[rSCAN] Cd3GeS4 (space group R3m), In substituting for Ge, 1 in 4 (remark: doubtful: it includes the strain energy of another functional's geometry): substitution energy = -0.72 eV
[GLLB-SC] CdI2-type magnesium iodide: calculated band gap = 6.01 eV
[DFT (PBEsol)] titania (TiO₂) (space group P3₂21), (101̄1) surface, 7.8 Å thick film: surface energy = 0.28 J/m² [experiment: TiO2 (rutile, P42/mnm): mean surface energy = 2.2 J/m² (anhydrous surface)]
[PBE+D3(BJ)] ordered In₀.₅Ga₀.₅S (space group P6̄m2), neutral Hᵢ, 32-atom simulation cell, with respect to the elemental phases: formation energy = 1.43 eV
[DFT (PBEsol)] ordered In₀.₄Al₀.₆P₀.₄As₀.₆ (space group R3m), neutral In_{As} (site 1 of 3), 30-atom simulation cell, with respect to the elemental phases: formation energy = 2.40 eV
[DFT (PBEsol)] GeSi₅(100) surface (space group I4̄m2), 3.9 Å slab, dangling bonds saturated with H: distance between the film's outermost nuclei other than H = 1.944 Å, shortest distance between two atoms other than H = 2.339 Å
[HSE06@PBE] ordered In₀.₅Ga₀.₅S₀.₅Se₀.₅ (space group R3m), two-dimensional crystal, 4-layer stack (remark: doubtful): ionization potential = 6.48 eV
[DFT (PBEsol)] ordered Hf₀.₅Ti₀.₅O₂ (space group I4₁md): lattice constant a = 6.658 Å, lattice constant c = 6.144 Å, density = 7.082 g/cm³, mean distance to the nearest neighbour = 1.965 Å, shortest distance between two atoms = 1.939 Å [experiment: Hf0.5Ti0.5O2 (Pbcn): density = 7.21 g/cm³]
[DFT (PBEsol)] Ta₂CS, (112̄0)-cut slab, about 8 Å thick, orientation given in the ordered crystal's axes, with nitrogen in place of the outermost carbon: mean distance to the nearest neighbour = 2.217 Å, height between the outermost atoms = 6.627 Å, distance from a replaced site to the nearest atom of the rest of the film = 2.037 Å
[revPBE] AuSn₂(111) surface (space group Fm3̄m), 15.4 Å thick film (remark: doubtful): density of states within about 0.2 eV of the Fermi level = 0.543 states/eV per atom
[HSE06 hybrid DFT] tetragonal strontium titanium oxide(100) surface, 11.0 Å thick film: calculated smallest direct gap = 4.100 eV [experiment: bulk SrTiO3 (perovskite, I4/mcm): band gap = 3.26 eV (single crystal, 3 K, optical absorption)]
[r2SCAN meta-GGA] In2GaAl2As5 (space group Cm), neutral Ga-on-In antisite (site 2 of 2), 30-atom cell, from the pure elements (remark: doubtful: it includes the strain energy of another functional's geometry): formation energy = -0.26 eV